First-principles data

tetragonal copper zinc tin selenide in I4̄2m, -2.4% uniaxial strain along [110] by DFT-PBEsol => volume 22 Å³ per atom [expt.: unstrained Cu2ZnSnSe4 (I-42m): volume = 22.93 Å³/atom (diffraction)]
L12 Ni₃Sn in Pm3̄m, +3% biaxial strain in the (001) plane by vdW-DF-cx => density of states within about 0.2 eV of the Fermi level 0.658 states/eV per atom, mean Fermi velocity 1.605 10⁵ m/s, energy relative to the unstrained cell 15.45 meV/atom, mean in-plane stress, positive in tension 6.299 GPa